{"compound": "davemaoite (CaSiO3)", "space_group": "Pm-3m", "system": "+1% axial strain in the [001] direction", "method": "MACE-MPA-0+D3(BJ) (machine-learned potential)", "volume [Å³ per atom]": 9, "lab value": "unstrained CaSiO3 (P-1): volume = 12.56 Å³/atom (diffraction)"}
{"compound": "Cs2Ba2AsSb", "space_group": "P4mm", "system": "at 2 gigapascals", "method": "PET-OMAD-S (machine-learned potential)", "volume [Å³ per atom]": 42}
{"compound": "Cs3KAu2AsP", "space_group": "Pm", "method": "HSE06", "volume [Å³ per atom]": 35}
{"compound": "Mg2LuAg", "space_group": "F-43m", "method": "rev-vdW-DF2", "volume [Å³ per atom]": 22}